## tetragonal Bi4O12Ti3, I4/mmm symmetry prior to optimization
DFT-PBE results
energy of formation: -2.07 eV/atom

## O2Ti [Fd-3m, #227]
GLLB-SC results
remark: doubtful
hole mass (harmonic mean over directions): 1.659 m_e
experiment: O2Ti (anatase, I41/amd): hole mass 0.8 m_e (298 K)

## BaCuO2 [Pmma, #51]
r2SCAN+rVV10 results
density of states within about 0.2 eV of the Fermi level: 0.300 states/eV per atom
spin polarisation near the Fermi level: 24.08 %
largest spin moment on one atom: 0.527 μB

## ordered GeZr0.5Ti0.5O3 [P4mm, #99]
DFT-PBEsol results
lowest optical phonon at the zone centre (negative if imaginary): -187.6 cm⁻¹
mean electronic relative permittivity: 6.179
long-wavelength refractive index (mean over directions): 2.486
birefringence (extraordinary less ordinary index): -0.079

## CdFeSSe [Cm, #8]
DFT-PBEsol results
energy of formation: -0.27 eV/atom

## C4NbTaVZr [R3m, #160], +1% isotropic strain within the (0001) plane
r2SCAN+D3(BJ)-ATM+SOC results
remark: doubtful: it includes the strain energy of another functional's geometry
energy relative to the unstrained cell: 0.377 meV/atom

## In [I4/mmm]
SevenNet-l3i5 (machine-learned potential) results
elastic constant C11: 33.00 GPa
elastic constant C12: 32.29 GPa
elastic constant C13: 32.65 GPa
elastic constant C33: 37.80 GPa
elastic constant C44: -1.01 GPa
experiment: C11 45.1 GPa (bct, single crystal, 300 K), C12 39.5 GPa (single crystal, 293 K), C13 41.2 GPa (tetragonal, single crystal), C33 45.1 GPa (tetragonal, single crystal), C44 6.51 GPa (tetragonal, single crystal)

## ordered In0.5Al0.5P [P-4m2, #115], uniaxially strained by -1% along [110]
PET-OMAD-S+D3(BJ) (machine-learned potential) results
volume: 22.1 Å³/atom

## Ga3ScO6 [R3], on the lattice of Ga3AlO6
DFT-r2SCAN results
hole mass (harmonic mean over directions): 2.025 m_e
shear modulus (Hill average): 108.3 GPa
Young's modulus (Hill average): 290.5 GPa
elastic constant C11: 482.1 GPa
elastic constant C12: 269.6 GPa

## Li8O6Ti [R-3, #148]
PBE+U results
hole mass (harmonic mean over directions): 1.216 m_e

## ordered ZnSn0.5Ge0.5O3 [R3, #146]
DFT-PBE results
mean electron mass: 0.20 m_e

## ordered PbSn0.5Ge0.5 [P-4m2, #115], uniaxially strained by -3% along [110]
DFT-PBEsol results
volume: 34.5 Å³/atom

## Bi4NI [P3m1]
rev-vdW-DF2 results
lattice constant a: 3.945 Å
lattice constant c: 25.58 Å
density: 9.410 g/cm³
mean distance to the nearest neighbour: 2.898 Å

## Ir2MoNbO8 [Pm, #6]
DFT-r2SCAN results
remark: doubtful
density of states within about 0.4 eV of the Fermi level: 0.311 states/eV per atom
largest spin moment on one atom: 1.635 μB

## Sr2RuSnO6 [I4/m], -1.6% uniaxial strain along [001]
DFT-PBEsol results
volume: 12.6 Å³/atom

## TlSe-type InSe2Tl
SevenNet-l3i5 (machine-learned potential) results
remark: without LO-TO splitting
top optical phonon: 210 cm-1

## HfGeO4 [I41/a]
DFT-PBEsol results
calculated band gap: 4.22 eV

## Ba2O5Sb2 [P2_1/c, #14], +1% isotropic strain within the (001) plane
DFT-r2SCAN results
energy relative to the unstrained cell: 1.463 meV/atom
mean in-plane stress, positive in tension: 1.449 GPa

## CeCu2Ge2 [I4/mmm, #139]
SCAN results
largest spin moment on one atom: 0.582 μB
experiment: ordered moment 0.74 μB (for Ce, incommensurate magnetic structure, neutron diffraction)

## LaScB4C4 [P4/m]
DFT-PBE results
energy of formation: -0.38 eV/atom

## ordered NiGe0.5Si0.5 [Pmc2_1, #26], +1.5% isotropic strain within the (001) plane
DFT-PBE results
density of states at the Fermi level: 0.291 states/eV per atom

## Cd2O7P2 [C2/m, #12]
DFT-PBEsol results
hole mass (harmonic mean over directions): 1.444 m_e

## ordered SnS0.375Se0.375Te0.25 [Pm, #6], uniaxially strained by +3% along [100]
optB88-vdW results
energy relative to the unstrained cell: 1.301 meV/atom
uniaxial stress, positive in tension: 0.450 GPa

## GdRh [Pm-3m], at 4 GPa
MACE-MPA-0 (machine-learned potential) results
volume: 20.0 Å³/atom
experiment: GdRh (Pm-3m) at ambient pressure: volume 20.27 Å³/atom (diffraction)

## ordered Sn0.5Ge0.5S0.5Se1.5 [P3m1, #156], uniaxially strained by +1% along [1-100]
PBE+D3(BJ) results
volume: 23.3 Å³/atom

## AlInS3 [P6_3/mmc, #194], uniaxially strained by -0.5% along [11-20]
SevenNet-l3i5 (machine-learned potential) results
volume: 21.2 Å³/atom

## Co6Fe2NiSi3 [I4/mmm, #139], uniaxially strained by +2% along [100]
DFT-PBEsol results
density of states within about 0.4 eV of the Fermi level: 0.904 states/eV per atom
spin polarisation near the Fermi level: -44.94 %
largest spin moment on one atom: 2.702 μB
energy relative to the unstrained cell: 2.672 meV/atom
uniaxial stress, positive in tension: 4.572 GPa

## ordered BiIn0.5Ga0.5O3 [P-6m2, #187]
SevenNet-0 (machine-learned potential) results
remark: without LO-TO splitting
top optical phonon: 595 cm-1

## GePb3SSe2Te, two-dimensional (2D) nanosheet, +1.5% uniaxial strain along the shortest lattice vector
GLLB-SC results
mean electron mass: 0.16 m_e

## A-type O3Y2 [P-3m1, #164], -2% isotropic strain within the (10-10) plane
DFT-PBEsol results
lowest optical phonon at the zone centre (negative if imaginary): 144.3 cm⁻¹

## PtSn4-type IrSn4, -0.75% isotropic strain within the (001) plane
DFT-r2SCAN results
longest distance from Ir to its first shell of neighbours: 2.763 Å
strain normal to the (001) plane: 0.607 %

## K2N6NiO12Sr [Fm-3, #202], at 1.5 gigapascals
BLYP results
net moment: 0.09 μB/atom